trigonal CdBeSeTe in P3m1, No. 156 | DFT (PBE) (remark: without LO-TO splitting) | ω_max(Γ) 451 cm⁻¹
wurtzite aluminium arsenide, +1.2% biaxial strain parallel to (10-10) | PET-OMat-S (machine-learned potential) | average volume per atom 24.0 Å3/atom [expt.: unstrained AlAs (F-43m): volume 22.67 Å³/atom (diffraction)]
cubic NaAg3I4 in P-43m, No. 215 | GFN1-xTB (tight binding) | conduction-band effective mass 0.27 mₑ
rhombohedral Cd2AsI in R3m, No. 160 | DFT (PBE) | elastic stiffness c44 1.93 GPa | Poisson's ratio νH in the Hill approximation 0.328
trigonal MgCdZnO3 in P3m1, No. 156, uniaxially strained by -0.75% along [1-100] | PBE0 | theoretical band gap Eg 3.21 eV
hexagonal GeC (germanium carbide) in P63/mmc, No. 194, at 1 GPa | MACE-MPA-0+D3(BJ) (machine-learned potential) (remark: without LO-TO splitting) | ω_max(Γ) 751 cm⁻¹
trigonal BeZn3S4 in P3m1, No. 156 | DFT (PBEsol) | bulk modulus 82 GPa
mackinawite (FeS) in P4/nmm, on the lattice of FeSe | r²SCAN+rVV10 (remark: doubtful) | elastic stiffness c13 -1.09 GPa | elastic stiffness c33 2.77 GPa | elastic stiffness c44 5.16 GPa | Poisson's ratio νH in the Hill approximation 0.175
BeCd4Zn3O8 in Pm | DFT-LDA | average volume per atom 12.5 Å3/atom
tetragonal Al5P2As3 in I-4m2, No. 119, uniaxially strained by +1% along [100] | DFT (PBEsol) | cell length c 27.82 Å | volumetric mass density 3.182 g/cc | avg. NN distance rNN 2.414 Å | minimum first-shell coordination distance d_min of P 2.389 Å | longest center-to-vertex distance in the P coordination polyhedron 2.397 Å | avg. transverse strain εT -0.264 %
tetragonal K2Ag2SeTe in P4mm, No. 99 | PET-MAD-S 1.6 (machine-learned potential) | frequency of the lowest Γ-point optical mode (negative values denote imaginary frequencies) 38.30 cm⁻¹
tetragonal BiSc2InN4 in P4/mmm, No. 123, -1% biaxial strain parallel to (001) | DFT (PBEsol) | a-axis lattice constant 4.629 Å | cell length c 4.753 Å | volumetric mass density 7.659 g/cc | avg. NN distance rNN 2.315 Å | minimum first-shell coordination distance d_min of Sc 2.315 Å | longest center-to-vertex distance in the Sc coordination polyhedron 2.376 Å
orthorhombic WP2 (tungsten diphosphide) in Cmc21, No. 36, strained +1.2% in shear between [010] and [001] | DFT (PBE) | DOS within ~0.2 eV of EF 0.181 states/eV per atom
tetragonal MnFe2Sn in P4/mmm, No. 123 | DFT-LDA (remark: doubtful: it includes the strain energy of another functional's geometry) | formation energy from the elements 0.18 eV/atom
trigonal Pb2MgS2Se in P-3m1, No. 164, +2% biaxial strain parallel to (0001) | DFT (PBEsol) (remark: without LO-TO splitting) | ω_max(Γ) 237 cm⁻¹
monoclinic Cu2SnS3 (dicopper tin trisulfide) in Cc, No. 9 | SevenNet-0 (machine-learned potential) | average volume per atom 20.4 Å3/atom [expt.: volume 20.06 Å³/atom (293 K, diffraction)]
orthorhombic RbGdCdSe3 in Cmcm, No. 63 | PBE+U | formation energy from the elements -1.58 eV/atom
hexagonal HfCrN2 in P-6m2, No. 187, constrained to the HfTiN2 lattice | DFT (PBEsol) | frequency of the lowest Γ-point optical mode (negative values denote imaginary frequencies) -179.8 cm⁻¹
tetragonal RbZrFeAs2 in I-4m2, No. 119, AFM, alternating (110) planes | DFT-LDA | magnetization M 0.00 Bohr magnetons per atom
monoclinic K2SnBr6 (potassium hexabromostannate(IV)) in P21/c, No. 14 | DFT (PBE) | theoretical band gap Eg 1.81 eV
rhombohedral MoAsBr in R3m, No. 160, at 1 GPa | PBE+D3(BJ) | dilatation ΔV/V -1.759 %
cubic strontium difluoride | DFT (PBE) | average volume per atom 16.7 Å3/atom [expt.: volume 15.54 Å³/atom (diffraction)]
tetragonal Pb2RuSnO6 in I4/m, No. 87 | SevenNet-0 (machine-learned potential) | average volume per atom 13.4 Å3/atom
monoclinic GaAl3P2As2 in Pm, No. 6, -1% biaxial strain parallel to (001) | DFT (PBE) | longest center-to-vertex distance in the P coordination polyhedron 2.392 Å | (001) out-of-plane strain 0.596 %
orthorhombic Nb3Cr3Ga2 in Pmm2, No. 25 | DFT (PBE) | formation energy from the elements -0.02 eV/atom
trigonal W3MoFe8 in P3m1, No. 156, -2% biaxial strain parallel to (10-10) | EAM (force field) | average volume per atom 12.6 Å3/atom
Mg3CdZn2Se6 in P3m1 | MACE-MPA-0+D3(BJ) (machine-learned potential) | formation energy from the elements -0.93 eV/atom
VOCl (vanadium oxymonochloride), atomically thin sheet | DFT (PBEsol) | DOS within ~0.2 eV of EF 0.810 states/eV per atom | spin polarization P close to the Fermi level 99.98 % | maximum local spin moment 1.797 μB
trigonal ScInN2 in P3m1, No. 156, -1% biaxial strain parallel to (0001) | DFT (PBEsol) (remark: without LO-TO splitting) | ω_max(Γ) 570 cm⁻¹
trigonal InAl5N6 in P31m, No. 157 | HSE06@PBE | theoretical minimum vertical band gap 4.175 eV
cubic KEuHfWO6 in F-43m, No. 216, at 6 GPa | DFT (PBEsol) | average volume per atom 12.5 Å3/atom
monoclinic HgZnGaP2 in P2/m, No. 10 | DFT (PBEsol) | theoretical band gap Eg 0.00 eV